First-principles data

DFT-r2SCAN gives Sc5MgRu6 (Immm) a L* (CIELAB colour) of 64, a color coordinate a* of 15, a color parameter b* of -8 and a colour coordinate C* (CIELAB) of 18.

DFT-r2SCAN gives Sr3Cu2Si3 (Cmcm) a R at λ = 450 nm of 37 %, a R at λ = 550 nm of 46 %, a R at λ = 633 nm of 45 % and a R at λ = 650 nm of 45 %.

r2SCAN+rVV10 predicts that PaOBrCl (#160) has a Pa 6d contribution to N(EF) in states per eV per Pa atom of 0.013, a Pa 5f contribution to N(EF) in states per eV per Pa atom of 0.24, an O 2p contribution to N(EF) in states per eV per O atom of 0.003, a Br 4p contribution to N(EF) in states per eV per Br atom of 0.003 and a Cl 3p contribution to N(EF) in states per eV per Cl atom of 0.003.

DFT-r2SCAN gives LaAu2Ga2 (#139) an enthalpy of formation of -0.7 eV per atom.

r2SCAN+rVV10 gives CsCl-type uranium antimonide a V/N of 26 Å³ per atom. In the lab, USb (Fm-3m) shows a volume of 29.66 Å³/atom (diffraction).

DFT-r2SCAN predicts that ScZnGe2 (#139) has an unscreened plasma frequency of 5.19 eV, an RMS Fermi velocity of 7.90 ×10⁵ m/s, a ρλ of 15.6 ×10⁻¹⁶ Ω m², a min. plasma freq. of 4.44 eV, an ωp,max of 5.53 eV and a ρ0λ along the best axis of 14.5 ×10⁻¹⁶ Ω m².

DFT-r2SCAN gives BaIr2GeP (#107) a rigidity modulus of 52.8 GPa, a modulus of elasticity in tension of 134 GPa, a Poisson ratio of 0.27, a density of 9.90 g/cm³, a bulk modulus of elasticity of 87.8 GPa and a universal elastic anisotropy index of 1.3.

DFT-r2SCAN predicts that BaNi3Al2 (#191) has a n(Ba 5p) per atom summed over filled states of 5.9, an occupied Ba 5p band center relative to the Fermi level of -13.35 eV, a n(Ni 3d) per atom summed over filled states of 9.0, an occupied Ni 3d band center relative to the Fermi level of -1.92 eV, a n(Al 3p) per atom summed over filled states of 2.5 and an occupied Al 3p band center relative to the Fermi level of -3.23 eV.